Computed values

Calculations on a trigonal AuInBi(11-20) slab (P3m1, no. 156) (film 4.7 angstroms in thickness) with WC yield a density of states within about 0.2 eV of the Fermi level of 0.538 states/eV per atom.
Calculations on a neutral vacancy on the Si sublattice in hexagonal CaAl2Si2 (P63/mmc, no. 194) (30-atom simulation cell, with respect to the elemental phases) with PET-OMAD-S (machine-learned potential) yield a defect formation energy of 1.5 eV.
With vdW-DF3-opt2, we obtain for neutral antisite Sc on the Pd sublattice (4-fold site) in orthorhombic Sc2HfPd3Ge3 (Amm2, no. 38) (36-atom simulation cell) a density of states within about 0.4 eV of the Fermi level of 0.536 states/eV per atom.
Calculations on a tetragonal ordered PbSe0.5Te0.5(100) slab (P4/nmm, no. 129) (film 8.9 angstroms in thickness) with HSE06 yield a computed band gap of 1.3 eV. Experiment gives bulk PbSe0.5Te0.5 (alloy, Fm-3m) a band gap of 0.3 eV (300 K, optical gap).
With vdW-DF3-opt1, we obtain for tetragonal Zr8Cu (I4/mmm, no. 139) a density of states within about 0.2 eV of the Fermi level of 1.341 states/eV per atom.
Calculations on neutral antisite Cr on the Te sublattice (site 1 of 2) in rhombohedral CsCrTe2 (R3m, no. 160) (28-atom simulation cell) with HSE06 (remark: doubtful) yield a computed widest gap near the Fermi level of 0.447 eV.
Calculations on rhombohedral Te4O9 (R-3, no. 148) with RS-DDH yield a computed widest gap near the Fermi level of 3.919 eV and a computed gap between filled and empty levels of 3.919 eV.
With r2SCAN, we obtain for orthorhombic Hf4Ir4Co2Ni2AlGa3 (Fmm2, no. 42) (remark: doubtful: it includes the strain energy of another functional's geometry) an energy of mixing from Hf2Ir2CoNiAl2 and Hf2Ir2CoNiGa2 in the P-4m2 structure of -1.650 meV/atom.
Calculations on a neutral vacancy on the Sc sublattice (site 2 of 2) in rhombohedral Sc2SbS (R3m, no. 160) (28-atom simulation cell) with r2SCAN yield a density of states within about 0.4 eV of the Fermi level of 0.540 states/eV per atom.
Calculations on Cu substituting for Ni in IrRhNi2Al4 (P4/mmm) (1 in 8) with PBEsol yield a substitution energy of 0.8 eV.
Calculations on the (0001) surface of Nb3Se4 (P63/m) (3.4 Å film) with r2SCAN yield a surface energy of 0.6 J/m².
Calculations on a neutral vacancy on the N sublattice (site 1 of 2) in trigonal TaWN (P31m, no. 157) (27-atom simulation cell, with respect to the elemental phases) with MS-PBEl (remark: doubtful: it includes the strain energy of another functional's geometry) yield a defect formation energy of 1.0 eV.